DFT results

crystal  symmetry  case  experimental value  functional  remark  result
La5Y3Sb8  #166  +2.25% biaxial strain in the (0001) plane, other dimensions held  -  r2SCAN  -  strain energy 13.24 meV atom⁻¹; mean in-plane normal stress in the tension-positive convention 2.746 GPa
CuBSSe  #9  at 4 GPa  -  HSE06  -  computed E_g (direct) 2.287 eV; hole effective mass (harmonic mean over directions) 0.370 mₑ
ZrPd2Cu  I4/mmm  -  -  SevenNet-0 (machine-learned potential)  -  formation enthalpy -0.59 eV per atom
HfPtO4  #109  -  -  MACE-MPA-0 (machine-learned potential)  -  atomic volume 12.0 Å^3/atom
C8H5NiS5  #4  at 3 GPa  -  AK13  -  maximum spin magnetic moment on a single atom 0.435 μ_B
C6H8Al2O4  #2  at 3 GPa  -  HSE06+D3(BJ)  -  computed energy band gap 3.57 eV
LiMgIr8Zn2Ga4  #139  -  -  PBEsol  -  DOS near E_F (about ±0.4 eV) 0.475 states/eV per atom
TiNb3Co7Cu  #160  -4.5% uniaxial strain along [11-20], other dimensions held  -  MACE-MPA-0 (machine-learned potential)  -  strain energy 29.16 meV atom⁻¹; uniaxial stress (tension positive) -17.30 GPa
Bi12HfO20  I23  +3.6% biaxial strain in the (001) plane  -  TPSS  -  electron effective mass 0.59 mₑ
C3H6N8O6  P-1  -  -  DD-r2SCANH  -  computed E_g (direct) 5.002 eV
In3Ga4P6As  #8  -  -  PBEsol  -  formation enthalpy -0.29 eV per atom
Ag2HfTeO6  R3  -  -  MGGAC  -  median energy of optical excitations 8.953 eV
NbVI6  #162  -  -  HSE06+D3(BJ)  -  computed energy band gap 0.88 eV
Cu4CdHgBr8  #38  -  -  r2SCAN+D3(BJ)  -  electron effective mass 0.27 mₑ
TiMnCo4  #216  -  -  r2SCAN  doubtful  DOS near E_F (about ±0.2 eV) 0.959 states/eV per atom; spin polarisation near the Fermi level -56.11 %; maximum spin magnetic moment on a single atom 3.730 μ_B
Ba2Sr2SnS5  #1  P1 order with 50% unlike pairs  -  PBEsol  -  atomic volume 28.4 Å^3/atom
CaLaCd  #107  -  -  SevenNet-l3i5 (machine-learned potential)  doubtful: it relaxed to a cell whose proportions differ from the given one's by over 8%  atomic volume 32.9 Å^3/atom
karelianite (V2O3)  -  +3% uniaxial strain along [11-20]  unstrained V2O3 (R-3c): ordered moment = 1.2 μB (for V)  PBEsol  -  DOS near E_F (about ±0.2 eV) 0.352 states/eV per atom; spin polarisation near the Fermi level 44.80 %; maximum spin magnetic moment on a single atom 1.017 μ_B
Cu4O3  I41/amd  -2.4% biaxial strain in the (110) plane  unstrained Cu4O3 (I41/amd): volume = 12.09 Å³/atom (diffraction)  r2SCAN  -  atomic volume 11.8 Å^3/atom
Cs3TlF4  #160  -  -  HSE06  -  lattice parameter a 8.541 Å; c-axis lattice parameter 10.40 Å; D_calc 5.151 g/cc; average nearest-neighbor distance 2.722 Å
Co4Ni5Pt  #38  -  -  SOGGA11  doubtful: it includes the strain energy of another functional's geometry  formation enthalpy 0.02 eV per atom
C10H8Cl2CuI2N2  P-1  -  -  HSEsol  -  computed energy band gap 2.86 eV
Ir2Rh3Ag  #156  -  -  r2SCAN  -  DOS near E_F (about ±0.2 eV) 1.240 states/eV per atom
Ca8BiAsTe4Br2  #21  -  -  HSE06  -  formation enthalpy -1.69 eV per atom